* zirconium nickel selenide ZrNi2Se (P6_3/mmc): PBE volume 15 Å³ per atom
* intermetallic Th3NbInSn4 (Cmcm): r²SCAN formation energy -0.5 eV per atom
* LaAuO3 (Pbcm): PBE density 8.24 g/cm³, energy above competing phases -74 meV/atom, cohesive energy 5.23 eV/atom
* lanthanum yttrium chloride LaYCl3 (C2/m): HSEsol formation energy -2.1 eV per atom
* RbIBr2 (Pnma): r2SCAN+rVV10 density 4.28 g/cm³, energy above competing phases -37 meV/atom, cohesive energy 2.40 eV/atom [experiment: density = 3.84 g/cm³ (orthorhombic)]
* strontium lanthanum iodide SrLaI3 (Cmc2_1): r2SCAN+rVV10 volume 38 Å³ per atom
* Rb2WO4 (C2/m): HSE06 volume 21 Å³ per atom [experiment: volume = 20.38 Å³/atom (diffraction)]
* WOF4 (Pca2_1): r²SCAN calculated band gap 5.1 eV
* RbCoCrF6 (C2/m): r2SCAN+U formation energy -2.9 eV per atom
* Sc2CICl (P3m1): r2SCAN+rVV10 formation energy -1.5 eV per atom
* BaEuSi2O6 (P21): r²SCAN (remark: the magnetic order is undecided) net magnetic moment 0.7 μB per atom
* manganese hafnium nitride MnHfN2 (I4_1/amd): r2SCAN+rVV10 density 9.72 g/cm³, cohesive energy 6.33 eV/atom, states at Fermi level 0.17 per eV per atom
* potassium phosphide K3P (P6_3/mmc): an optimally tuned hybrid calculated band gap 1.2 eV
* SrFeGe2O6 (C2/c): r2SCAN+U largest atomic moment 3.50 μB, magnetisation 0.00 T, lead of parallel spins over the best other order -3 meV per magnetic atom
* calcium platinum carbide CaPt6C3 (P-6m2): r²SCAN formation energy 0.2 eV per atom
* potassium arsenide K3As7 (R3m): PBE volume 36 Å³ per atom